{"formula": "Fe2GaMn", "sg": "Fm-3m", "xc": "hybrid DFT (HSE06)", "Fe spin moment [μ_B]": 3.13, "Mn spin moment [μ_B]": 4.05}
{"formula": "AlO8Te2V", "sg": "P21/c", "xc": "DFT (PBE)", "formation energy [eV/atom]": -1.8}
{"formula": "HfPtSn", "sg": "F-43m", "xc": "vdW-DF-cx", "calculated bandgap [eV]": 0.9}
{"formula": "LaIr3", "sg": "R-3m", "xc": "rev-vdW-DF2", "formation energy [eV/atom]": -0.5}
{"formula": "BaEr2CuO5", "sg": "Pnma", "xc": "DFT (PBEsol)", "formation energy [eV/atom]": -2.8}
{"formula": "Br3In", "sg": "C2/m", "xc": "hybrid DFT (HSE06)", "calculated bandgap [eV]": 4.0}
{"formula": "strontianite (SrCO3)", "sg": "Pnma", "xc": "hybrid DFT (HSE06)", "calculated minimum direct energy gap [eV]": 6.49}
{"formula": "211 MAX phase AlCNb2", "xc": "DFT (PBEsol)", "elastic stiffness coefficient c33 [GPa]": 306, "elastic stiffness coefficient c44 [GPa]": 147, "elastic stiffness coefficient c66 [GPa]": 117}
{"formula": "cubic NiO", "case": "geometry optimized at the r²SCAN+U level", "xc": "G₀W₀@r²SCAN", "calculated minimum direct energy gap [eV]": 4.00, "lab value": "NiO (R-3m): band gap 3.86 eV (powder, diffuse reflectance)"}
{"formula": "CdCl2", "sg": "R-3m", "xc": "r²SCAN+D4", "highest Γ-point phonon frequency including LO-TO splitting [cm-1]": 237}
{"formula": "rocksalt BrRb", "xc": "vdW-DF-cx", "formation energy [eV/atom]": -1.8, "lab value": "formation enthalpy -394.6 kJ/mol (cubic, 298 K)"}
{"formula": "LiFePO4", "sg": "Pnma", "xc": "PBE+U", "ε_inf": 3.15}